Computed values

hcp Co in P63/mmc, at 20 GPa
functional: AM05
DOS within ~0.2 eV of EF: 0.849 states/eV per atom
spin polarization ratio near the Fermi energy: -47.52 %
largest single-site spin moment (m_max): 1.491 μ_B
experiment: Co (P63/mmc) at ambient pressure: ordered moment 1.71 μB (powder, for Co)

ZnGeO₂ in P4/nmm
functional: rev-vdW-DF2
theoretical density: 5.185 g/cm3
mean distance to the closest neighbouring atom: 2.025 Å
lattice parameter along the a axis: 3.798 Å
lattice constant c: 7.550 Å
average nearest-neighbor distance at the 4-coordinate Zn site: 1.987 Å